Computed values

| crystal | symmetry | theory | remark | result | observed |
|---|---|---|---|---|---|
| KBeAs | C2/m | r2SCAN | - | V/N 24.4 Å³/atom | - |
| α-CuGaO2 | - | r2SCAN | - | calculated energy band gap 1.30 eV | band gap = 2.55 eV (powder, optical absorption) |
| Pm-3m CoAl(100) on Pm-3m ScF3(100), fit 3 | - | r²SCAN+rVV10 | - | d_min (film–substrate) 1.97 Å; interfacial dipole shift -1.78 eV | - |
| Pnma GdScO3(100) on P4mm BaTiO3(110), fit 2 | - | r²SCAN+rVV10 with HSE06 band edges | 4f levels left out | band offset VBM(GdScO3) − VBM(BaTiO3) -0.199 eV; band offset CBM(GdScO3) − CBM(BaTiO3) 2.80 eV | - |